First-principles data

We ran GGA-PBE on C8Ta3Ti4V (space group C2/m) and found that its volume is 10.5 Å³/atom.

When NiNbO2S2 (space group Pm) (at 8 GPa) is calculated with PET-OMat-S (machine-learned potential), the volume is 13.8 Å³/atom.

When CuPt-ordered GaP0.5As0.5 is calculated with GFN1-xTB (tight binding), the volume is 23.2 Å³/atom.

We ran GGA-PBEsol on Ga6InAlN8 (space group P-42m) and found that its volume is 11.7 Å³/atom.

When Cr2NbSi6 (space group C222) ((001) biaxial strain, ε = +1%) is calculated with GGA-PBE, the volume is 13.2 Å³/atom.

We ran GGA-PBE on Ta2O5 (space group Pmm2) and found that its volume is 12.5 Å³/atom. When Ta2O5 (Pmmm) is measured, the volume is 12.73 Å³/atom (diffraction).

When bismuth sesquioxide (space group P-3m1) (at 3 GPa) is calculated with DFT-LDA, the volume is 14.7 Å³/atom. In experiments on Bi2O3 (P-421c) at ambient pressure, the volume is 16.91 Å³/atom (diffraction).

We ran GGA-PBE on Al2LaO6Y (space group I-42m) ((001) biaxial strain, ε = +3%) and found that its volume is 11.2 Å³/atom.